Computed values

PbMnF6 (R-3m) by PET-OMat-S (machine-learned potential) → V/N 13.5 Å³/atom
ordered Sn0.5Ge0.5Te (P4/mmm) by revPBE0 → V/N 29.6 Å³/atom
GeBi2SeTe3 (R3m) by BEEF-vdW → V/N 33.6 Å³/atom
In2GaAs2Sb (P1) by DFT-PBEsol → V/N 28.2 Å³/atom
Zr4GeC2S (P-6m2) by rMS-RPBEl → V/N 16.1 Å³/atom
ZrAuAl (P63/mmc), uniaxial strain ε = +1.5% along [11-20] by PET-OMAD-S (machine-learned potential) → V/N 17.9 Å³/atom
Ti3PdAg2 (P4/mmm) by PET-OMat-S (machine-learned potential) → V/N 16.7 Å³/atom
aluminum niobate (P2/c) by SevenNet-l3i5+D3(BJ) (machine-learned potential) → V/N 10.2 Å³/atom
AlB3N4 (P-4m2) by GFN1-xTB (tight binding) → V/N 7.2 Å³/atom
TiRhAg2 (I4/mmm) by DFT (LDA) → V/N 14.9 Å³/atom
Hg2Zn3S4Se (R3m) by PET-OMat-S (machine-learned potential) → V/N 23.4 Å³/atom
full-Heusler VRu2Si, at 10 GPa by DFT-HSE06 (remark: not the ground state) → V/N 12.3 Å³/atom
TiPdGe (P-62m) by MACE-MPA-0 (machine-learned potential) → V/N 15.8 Å³/atom [experiment: volume 15.52 Å³/atom (293 K, diffraction)]
Pb2TiS3Se3 (P3m1) by optPBE-vdW → V/N 25.5 Å³/atom
BaPbHf2O6 (Imm2) by MACE-MPA-0+D3(BJ) (machine-learned potential) → V/N 14.5 Å³/atom
V2CrS6 (P-31m) by rVV10 → V/N 17.7 Å³/atom
InGa4Sb5 (R3m) by SG4 → V/N 29.6 Å³/atom
K2NiBr5 (I4mm) by MS1 → V/N 33.7 Å³/atom
CsNa2Bi (R-3m) by DFT-r2SCAN → V/N 40.9 Å³/atom
CoNiCd2 (P4/mmm) by DFT-r2SCAN → V/N 14.5 Å³/atom
SrAuP (P-6m2) by BEEF-vdW → V/N 24.0 Å³/atom
ZrTi5C6 (P-3m1) by GFN1-xTB (tight binding) → V/N 10.1 Å³/atom
AgMn2GaTe4 (I-42m) by HISS → V/N 31.5 Å³/atom
CaSnS2 (P4/mmm), (001) plane strained biaxially by -3% by DFT (LDA) → V/N 21.4 Å³/atom